## bismuth tellurochloride (space group P63mc)
r²SCAN+D3(BJ) results
calculated widest band gap in the vicinity of the Fermi level: 1.485 eV
calculated gap between the highest occupied and lowest unoccupied levels: 1.485 eV
measured: band gap = 0.7 eV (polar hexagonal layered, optical spectroscopy)